DFT results

Within rev-vdW-DF2, MgCu2-type ScNi$_2$ is found to have a spin moment of Sc of 0.00 μB and a spin moment of Ni of 0.00 μB. alpha-Sc was studied in MS2, where its spin moment of Sc equals 0.39 μB. Within PBE0, cubic Laves phase ScCo$_2$ is found to have a spin moment of Sc of 0.51 μB and a spin moment of Co of 2.01 μB. C14 ScFe$_2$ was studied in AM05, where its spin moment of Sc equals 0.27 μB and its spin moment of Fe equals 1.46 μB. Sc$_2$Co (space group I4/mcm) was studied in LAK, where its spin moment of Sc equals 0.00 μB and its spin moment of Co equals 1.51 μB. Within vdW-DF2, Sc2Al (space group P63/mmc) is found to have a spin moment of Sc of 0.00 μB. Ni3Sn-type Sc$_3$In was studied in HSE06+D3, where its spin moment of Sc equals 0.42 μB. In experiments on it, the ordered moment is 0.066 μB (for Sc, magnetisation).